{"compound": "fluorite CaF2", "method": "r2SCAN-L", "length of lattice vector a [Å]": 5.435, "lab value": "a = 5.46 Å (host lattice for dilute Eu2+ doping)"}
{"compound": "Pb4FeSb6S14", "space_group": "P21/c", "method": "B3LYP", "remark": "it relaxed far from the starting structure", "cell volume per atom [Å³/atom]": 28.1, "lab value": "volume = 24.27 Å³/atom (296 K, diffraction)"}
{"compound": "rock-salt KI", "system": "structure from r2SCAN with the rVV10 vdW correction", "method": "DFT (PBEsol)", "remark": "on the structure from r²SCAN+rVV10, of the electrons alone, at long wavelengths", "optical index n": 1.72, "birefringence magnitude": 0.000, "lab value": "refractive index = 1.7184 (cubic, at 405 nm)"}
{"compound": "pseudobrookite-type MgTi2O5", "method": "r2SCAN+D3", "length of lattice vector a [Å]": 3.722, "lattice parameter b [Å]": 9.695, "unit cell dimension c [Å]": 9.974, "lab value": "a = 3.745, b = 9.749, c = 9.991 Å (powder XRD, on the paper's own axes)"}
{"compound": "YNiAl2", "space_group": "Cmcm", "method": "r2SCAN+rVV10", "E_coh [eV atom⁻¹]": 4.86}
{"compound": "rock-salt InTe", "method": "vdW-DF-cx", "length of lattice vector a [Å]": 6.184, "lab value": "a = 6.177 Å (298 K)"}
{"compound": "Cs2In2(Te4O10)(TeO3)2", "space_group": "P-1", "method": "r2SCAN+rVV10", "enthalpy of formation [eV atom⁻¹]": -1.44}
{"compound": "Cs5P5Se12", "space_group": "P-4", "method": "DFT-LDA", "cell volume per atom [Å³/atom]": 30.3, "lab value": "volume = 33.46 Å³/atom (292 K, diffraction)"}
{"compound": "Mg2Pb", "space_group": "Fm-3m", "method": "B3LYP", "length of lattice vector a [Å]": 6.889, "lab value": "a = 6.84 Å (fluorite type)"}
{"compound": "Na2Te", "space_group": "Fm-3m", "method": "SCAN", "enthalpy of formation [eV atom⁻¹]": -1.08, "lab value": "formation enthalpy = -351.3 kJ/mol (298 K)"}
{"compound": "chalcopyrite ZnSnP2", "space_group": "I-42d", "method": "r2SCANh", "static k value": 12.0, "lab value": "static permittivity = 10 (chalcopyrite, 300 K)"}
{"compound": "CuP2", "space_group": "P21/c", "system": "at the r2SCAN geometry", "method": "r2SCAN with independent particles and HSE06's gap, where absorption reaches 1 per μm", "calculated optical bandgap (Eg^opt) [eV]": 1.91, "lab value": "band gap = 1.51 eV (optical absorption edge at room temperature)"}
{"compound": "zinc-blende BP", "space_group": "F-43m", "method": "HSEsol", "bulk modulus K [GPa]": 179, "lab value": "bulk modulus = 173 GPa (zinc blende, elastic measurements)"}
{"compound": "B2 RhGa", "method": "vdW-DF2", "cell volume per atom [Å³/atom]": 15.4, "lab value": "volume = 13.55 Å³/atom (diffraction)"}
{"compound": "EuCdGeS4", "space_group": "Ama2", "method": "PBE+D3", "enthalpy of formation [eV atom⁻¹]": -1.02}
{"compound": "Na2In2GeSe6", "space_group": "Cc", "method": "DFT (r2SCAN)", "cell volume per atom [Å³/atom]": 29.3, "lab value": "volume = 28.33 Å³/atom (293 K, diffraction)"}
{"compound": "BaCuSeF", "space_group": "P4/nmm", "method": "rVV10", "cell volume per atom [Å³/atom]": 21.0}
{"compound": "Ti4O7", "space_group": "P-1", "method": "DFT-LDA", "enthalpy of formation [eV atom⁻¹]": -3.35, "lab value": "formation enthalpy = -3404.5 kJ/mol (single crystal, 298.15 K, 3rd law equilibria)"}
{"compound": "Na2Ti3O7", "space_group": "P21/m", "method": "r2SCAN0", "remark": "the highest of several in any direction", "ωLO(Γ) [cm-1]": 1005}
{"compound": "yellow-phase CsSnI3", "method": "r2SCAN0", "length of lattice vector a [Å]": 10.547, "lattice parameter b [Å]": 4.764, "unit cell dimension c [Å]": 17.930, "lab value": "a = 10.35, b = 4.763, c = 17.684 Å (300 K, X-ray diffraction, on the paper's own axes)"}
{"compound": "tetragonal ZrO2", "system": "at the r2SCAN geometry", "method": "r2SCAN with independent particles and G0W0's gap", "ε∞": 4.54, "lab value": "electronic permittivity = 4.9 (tetragonal, orientation average)"}
{"compound": "CdSiP2 chalcopyrite", "method": "PBE0", "enthalpy of formation [eV atom⁻¹]": -0.28, "lab value": "formation enthalpy = -108.8 kJ/mol"}
{"compound": "α-MoSi2", "space_group": "I4/mmm", "method": "revTPSS", "length of lattice vector a [Å]": 3.187, "unit cell dimension c [Å]": 7.829, "lab value": "a = 3.2, c = 7.85 Å (tetragonal)"}
{"compound": "SrSn2Se4", "space_group": "Fdd2", "method": "vdW-DF-cx", "remark": "it relaxed far from the starting structure", "enthalpy of formation [eV atom⁻¹]": -0.83}
{"compound": "NdScO3", "space_group": "Pnma", "method": "SCAN", "elastic stiffness c33 [GPa]": 305, "elastic stiffness c44 [GPa]": 91.0, "elastic stiffness c66 [GPa]": 107}
{"compound": "BaTiSi3O9", "space_group": "P-6c2", "method": "rev-vdW-DF2", "enthalpy of formation [eV atom⁻¹]": -3.07}
{"compound": "SmPO4", "space_group": "P21/c", "method": "PBE0", "length of lattice vector a [Å]": 6.352, "lattice parameter b [Å]": 6.905, "unit cell dimension c [Å]": 8.044, "crystallographic angle β [degrees]": 125.88, "lab value": "b = 6.89 Å (powder X-ray diffraction, on the paper's own axes)"}
{"compound": "MnP-type PdGe", "space_group": "Pnma", "method": "AM05", "cell volume per atom [Å³/atom]": 15.7, "lab value": "volume = 15.75 Å³/atom (diffraction)"}
{"compound": "Mg7Si4O14(OH)2", "space_group": "C2", "method": "PBE0", "cell volume per atom [Å³/atom]": 9.3, "lab value": "Mg7Si4O14(OH)2 (Pmma): volume = 9.28 Å³/atom (diffraction)"}
{"compound": "B20 ReSi", "method": "DFT-LDA", "length of lattice vector a [Å]": 4.733, "lab value": "a = 4.775 Å (powder)"}
{"compound": "SrMgF4", "space_group": "P21", "method": "LAK", "cell volume per atom [Å³/atom]": 13.2, "lab value": "volume = 13.31 Å³/atom (298 K, diffraction)"}
{"compound": "L12 Fe3Pt", "space_group": "Pm-3m", "method": "HSEsol", "cell volume per atom [Å³/atom]": 13.1, "lab value": "volume = 14.49 Å³/atom (diffraction)"}